Calculated properties

trigonal GdAlO₃ [P3m1]; rigid-ion Morse (force field) (remark: doubtful: it relaxed to a cell whose proportions differ from the given one's by over 8%); average volume per atom 11.9 A^3/atom; vs experimental value: GdAlO3 (Pnma): volume = 10.38 Å³/atom (295 K, diffraction)
tetragonal LaGeSi [I4̄m2]; r²SCAN+SOC; density of electronic states g(E) within roughly 0.2 eV on either side of the Fermi level 0.410 states/eV per atom
ZnSc₂S₄ thiospinel; HSE06; calculated Eg 1.51 eV; vs experimental value: band gap = 2.1 eV (powder, 300 K, optical)
monoclinic Cu₂InAlO₄ [C2/m], (010) plane strained biaxially by +0.5%; PBEsol; average volume per atom 11.9 A^3/atom
Hg2SSe [P3m1], -0.75% biaxial strain in the (0001) plane; PBE; min. optical phonon freq. at Γ (imag. as negative) 22.33 1/cm
orthorhombic SiO₂ [Pna2₁], +1.2% [010] uniaxial strain; HSE06@PBE; calculated minimum direct band gap 7.502 eV; vs experimental value: unstrained SiO2 (P42/mnm): optical gap = 8.75 eV (single crystal, 290 K, optical absorption threshold)
hexagonal SnO₂ [P6₂22]; HSE06@PBE; calculated Eg 3.46 eV; vs experimental value: SnO2 (phase not stated): band gap = 3.6 eV (bulk, approximate)
monoclinic InAl₃P₄ [Pm], at a pressure of 1 GPa; GFN1-xTB (tight binding); average volume per atom 22.4 A^3/atom
tetragonal MoRu [P4/mmm]; PET-OMat-S (machine-learned potential); average volume per atom 14.8 A^3/atom
A15 Ti₃Pt, uniaxial [111] strain of +3%, laterally clamped; rev-vdW-DF2; density of electronic states g(E) within roughly 0.2 eV on either side of the Fermi level 1.259 states/eV per atom
rutile NbO2 [P42/mnm]; PBEsol; ΔHf -2.62 eV per atom; vs experimental value: formation enthalpy = -797 kJ/mol (rutile type)
orthorhombic Ba₄PbZr₅O₁₅ [Cmmm]; r2SCAN; electron effective mass m* 0.56 m₀